With WC, we obtain for tetragonal TiSrO3 (space group P4mm) a calculated band gap of 1.79 eV. Experimentally, TiSrO3 (Pm-3m) has a band gap of 3.2 eV (powder, photoelectrochemical photocurrent spectrum). Calculations on a sheet of Zr2Te3Se with r2SCAN yield a calculated band gap of 0.00 eV. With PBE0@PBE, we obtain for monoclinic Bi2Sb2Se3Te3 (space group Pm) (sheared by +1.5% between the [100] and [010] axes) a calculated band gap of 0.71 eV. With PBE0, we obtain for tetragonal rutile SnO2 a calculated band gap of 3.08 eV. In experiments on it, the band gap is 3.59 eV (rutile, direct forbidden). With PBE0@PBE, we obtain for HgCd3S3Se (space group P3m1) (on the lattice of HgZn3S3Se) a calculated band gap of 2.28 eV. Calculations on α-NaAlO2 (space group R-3m) (+2.4% biaxial strain in the (0001) plane) with HSE06@PBE yield a calculated band gap of 5.99 eV. With PBEsol, we obtain for InGaP2 (space group Pmn21) (+3% shear strain between [001] and [100]) a calculated band gap of 0.91 eV. Experimentally, unstrained InGaP2 (alloy, F-43m) has a band gap of 1.9 eV (295 K). With HSE06, we obtain for cubic SnZrCaPbO6 (space group F-43m) a calculated band gap of 4.76 eV. With revTPSS, we obtain for rhombohedral Sb2Te3 (space group R-3m) a calculated band gap of 0.00 eV. Measurements on Sb2Te3 (R-3m) find a band gap of 0.3 eV (rhombohedral). Calculations on rhombohedral LaNaTe2 (space group R-3m) with HSE06@PBE yield a calculated band gap of 2.03 eV. With PBEsol, we obtain for tetragonal FeMn2CSn (space group P4/mmm) (-1.5% uniaxial strain parallel to [100]) a calculated band gap of 0.00 eV. With PBE+D3(BJ), we obtain for trigonal InNaBr4 (space group P3m1) (remark: doubtful: the gap is so narrow that the bands may be crossed or inverted) a calculated band gap of 0.13 eV. With HSE06@PBE, we obtain for tetragonal Sn2LaKO6 (space group I-42m) ((001) in-plane biaxial strain of -2.25%) a calculated band gap of 3.71 eV. Calculations on orthorhombic Hf3NbO8 (space group C222) (ε = +2.4% along [100], all other strain components zero) with PBEsol yield a calculated band gap of 0.00 eV. With PBE, we obtain for tetragonal Sn5PbBa4O15 (space group P4/mmm) (+2% (001) biaxial strain, out-of-plane dimension fixed) (remark: doubtful: the gap is so narrow that the bands may be crossed or inverted) a calculated band gap of 0.05 eV. With LDA, we obtain for trigonal Te (ε = +2% along [11-20], all other strain components zero) a calculated band gap of 0.00 eV. In the lab, unstrained Te (P3121) shows a band gap of 0.32 eV (298 K).